Simulation summary

r2SCAN+D3(BJ)-ATM run on KCu4P3 (space group R-3m) finished: calculated bandgap energy = 0.00 eV
PBEsol run on TaTiW (space group Imma) finished: calculated bandgap energy = 0.00 eV
HISS+SOC run on ordered RhBiSe0.75S0.25 (space group R3), +1.6% uniaxial strain along [11-20], other dimensions held finished: calculated bandgap energy = 0.74 eV
HISS run on FrRbAg2Se2 (space group C2/m) finished: calculated bandgap energy = 1.36 eV
r2SCAN run on Ti4Si3Pd (space group P4/mmm) finished: calculated bandgap energy = 0.00 eV
AM05 run on Cu2In (space group P4/nmm) finished: calculated bandgap energy = 0.00 eV
HSE06+D3(BJ) run on Hf2Zr2S5Te3 (space group Pm) finished: calculated bandgap energy = 0.00 eV
MS-PBEl run on MgZrN2 (space group I41/amd) finished: calculated bandgap energy = 0.85 eV
SCAN run on BaAl2SiSe6 (space group P1), +2.4% biaxial strain in the (010) plane finished: calculated bandgap energy = 3.01 eV
rVV10 run on tetradymite Bi2Te2S, +1.12% shear strain between [1-100] and [0001] (remark: doubtful: the gap is so narrow that the bands may be crossed or inverted) finished: calculated bandgap energy = 0.14 eV; vs experiment: unstrained Bi2Te2S (R-3m): band gap = 0.22 eV (polycrystal, from the Seebeck coefficient against temperature)
HSE12s run on ScAu2Cd (space group Fm-3m), on the lattice of CeAu2Cd finished: calculated bandgap energy = 0.00 eV
HSE06 run on ScMg2 (space group Cmcm) finished: calculated bandgap energy = 0.00 eV
HSE06 run on ordered CsGaBr0.5Cl2.5 (space group P1), +2% biaxial strain in the (001) plane finished: calculated bandgap energy = 4.77 eV
r2SCANh run on ordered Ga0.25Al0.75P0.5As0.5 (space group R3m) finished: calculated bandgap energy = 2.19 eV
HSE06 run on ordered In0.75Al0.25P (space group I-42m), on the lattice of In3AlAs4 finished: calculated bandgap energy = 1.30 eV; vs experiment: In0.75Al0.25P (alloy, P63mc): band gap = 2.05 eV (nanostructure, 300 K, cathodoluminescence)
r2SCAN+rVV10 run on BaRuTe (space group P-6m2) finished: calculated bandgap energy = 0.00 eV